1. 1T-titanium(IV) sulfide: hybrid DFT (HSE06) average volume per atom 21.9 Å3/atom; vs measured: volume = 18.96 Å³/atom (diffraction)
2. FeSi-type manganese monosilicide: r²SCAN+D4 formation enthalpy -0.38 eV/atom; vs measured: formation enthalpy = -60.7 kJ/mol, or -0.315 eV/atom (298 K)
3. FeBr2 [P-3m1]: r²SCAN, with HSE06's ε∞ total (electronic + ionic) dielectric constant 10.5
4. Sr2YTaO6 [P21/c]: PBE0 total (electronic + ionic) dielectric constant 26.6; vs measured: Sr(Y0.5Ta0.5)O3 (alloy, perovskite): static permittivity = 28 (ceramic, microwave frequency)
5. rubidium tetrachlorocuprate [No. 64]: optB86b-vdW (remark: in its own antiferromagnetic order) net magnetic moment μ 0.00 μB per atom
6. copper diphosphide [No. 14]: r²SCAN0 formation enthalpy -0.22 eV/atom; vs measured: formation enthalpy = -121 kJ/mol (298 K)
7. C15 LuIr2: DFT (r2SCAN) formation enthalpy -0.88 eV/atom
8. barium sulfate [No. 62]: hybrid DFT (HSE06) calculated electronic band gap 8.06 eV
9. antifluorite diberyllium boride [No. 225]: PBE0 cell parameter a 4.558 Å; vs measured: a = 4.663 Å (anti-fluorite, 298 K)
10. NaGe3P3 [Pmc21], on the r2SCAN structure: DD-r²SCANH with spin-orbit coupling calculated smallest valence-to-conduction band separation at the same k-point 2.25 eV
11. double perovskite cesium sodium bismuth chloride: r²SCANh formation enthalpy -1.88 eV/atom
12. Y3Sc2Al3O12 [Ia-3d]: DFT (PBE) cell parameter a 12.421 Å; vs measured: a = 12.271 Å (garnet)
13. α-Zr [P63/mmc]: BLYP cell parameter a 3.267 Å, unit-cell parameter c 5.230 Å; vs measured: a = 3.23, c = 5.15 Å (hcp, polycrystal, 97.6% purity, textured)
14. C15 LaIr2: vdW-DF2 formation enthalpy -0.85 eV/atom
15. NdAlGe [No. 109]: DFT (r2SCAN) longitudinal sound velocity 5.14 km s⁻¹, transverse acoustic velocity 3.10 km s⁻¹, characteristic Debye temperature Θ 361 K
16. type-I clathrate Ba4Cu3Ge20: r²SCAN0 formation enthalpy -0.31 eV/atom
17. crednerite CuMnO2: DFT (r2SCAN) cell parameter a 5.592 Å, unit cell dimension b 2.874 Å, unit-cell parameter c 5.880 Å, lattice parameter β 104.10 °; vs measured: a = 5.592, b = 2.883, c = 5.892 Å (on the paper's own axes)
18. K3SmGa3B12S12I [No. 182], single point on the r2SCAN geometry: HISS (remark: 4f levels left out) calculated smallest valence-to-conduction band separation at the same k-point 3.89 eV; vs measured: optical gap = 2.35 eV (diffuse reflectance)
19. inverse Heusler Fe2CoGa: r²SCANh spin moment of iron 2.98 μ_B, spin moment of cobalt 1.78 μ_B
20. hexagonal lutetium manganite [No. 185]: AM05 bulk modulus B_0 168 GPa
21. RuIn3 [No. 136]: DFT (r2SCAN) longitudinal sound velocity 4.50 km s⁻¹
22. antifluorite lithium telluride [No. 225]: vdW-DF-cx average volume per atom 23.0 Å3/atom; vs measured: volume = 22.93 Å³/atom (diffraction)
23. YNiAl2 [Cmcm]: revPBE cell parameter a 4.080 Å, unit cell dimension b 10.342 Å, unit-cell parameter c 6.921 Å
24. BSb [F-43m], on the r2SCAN structure: HSE06 with spin-orbit coupling calculated smallest valence-to-conduction band separation at the same k-point 3.14 eV
25. β-AgI [P63mc]: r²SCAN+D4 formation enthalpy -0.28 eV/atom; vs measured: formation enthalpy = -14.91 kcal/mol (iodargyrite, 298 K)
26. 1:2 ordered perovskite barium magnesium niobate: PBE0 electronic dielectric constant 4.23
27. In4Te3 [Pnnm], on the r2SCAN+rVV10 structure: r²SCAN+rVV10 with independent particles and HSE06's gap, where absorption reaches 1 per μm calculated optical bandgap 0.51 eV; vs measured: band gap = 0.48 eV
28. cerium tetraboride [No. 127]: BEEF-vdW net magnetic moment μ 0.09 μB per atom
29. delafossite silver gallium oxide [No. 166]: DFT (PBEsol) shear modulus of a randomly oriented polycrystal 49.2 GPa, E (polycrystalline average) 134 GPa, polycrystalline Poisson's ratio ν 0.357, C11 245 GPa, C12 89.9 GPa, C13 84.2 GPa
30. bixbyite lutetia: PBEsol, at 300 K with vibrations, on the crystal relaxed again in that average volume per atom 13.8 Å3/atom; vs measured: volume = 14.04 Å³/atom (diffraction)
31. double perovskite Ba2MgWO6 [Fm-3m]: SCAN calculated electronic band gap 3.32 eV
32. YAu2 [I4/mmm]: vdW-DF2 average volume per atom 23.5 Å3/atom